| Compound | Space group | Case | Method | Volume [Å³/atom] | experimental value |
|---|---|---|---|---|---|
| trigonal As<sub>2</sub>Se<sub>3</sub> | #164 | - | MACE-MPA-0+D3(BJ) (machine-learned potential) | 23 | As2Se3 (P21/c): volume 25.62 Å³/atom (diffraction) |
| full-Heusler MgPd<sub>2</sub>Sb | - | - | PET-OMAD-S (machine-learned potential) | 17 | - |
| BeMgZn2S4 | P-42m | -1.5% biaxial strain in the (100) plane | PET-OMat-S (machine-learned potential) | 19 | - |
| Na2SiSO6 | R3 | - | SevenNet-0 (machine-learned potential) | 10 | - |
| TiTaSi2 | P2/m | - | DFT (PBEsol) | 15 | - |
| tetragonal Mg-Hf-Ga compound MgHfGa<sub>6</sub> | #123 | - | N12 | 17 | - |
| RuCuAl2 | Cmmm | - | DFT (PBEsol) | 13 | - |
| AuAlSe2 | P42/m | - | DFT (PBEsol) | 27 | - |
| orthorhombic magnesium vanadium oxide (Mg<sub>3</sub>V<sub>2</sub>O<sub>8</sub>) | #64 | - | hybrid DFT (HSE06) | 11 | - |
| monoclinic ordered Sn<sub>0.5</sub>Si<sub>0.5</sub>C | #8 | - | DFT (LDA) | 13 | - |
| monoclinic CsHS | #11 | - | DFT (LDA) | 26 | - |
| trigonal Lu-Zr-In compound LuZr<sub>3</sub>In<sub>2</sub> | #164 | - | hybrid DFT (HSE06) | 23 | - |
| trigonal NbSi<sub>2</sub>C<sub>3</sub> | #156 | - | DFT (r2SCAN) | 12 | - |
| orthorhombic Ca-Al compound Ca<sub>2</sub>Al<sub>3</sub> | #43 | - | PET-OMAD-S (machine-learned potential) | 24 | - |
| hexagonal sodium iridium telluride (NaIrTe<sub>2</sub>) | #194 | +1.5% biaxial strain in the (0001) plane | DFT (LDA) | 25 | - |
| MgAl | Pm-3m | - | DFT (r2SCAN) | 19 | - |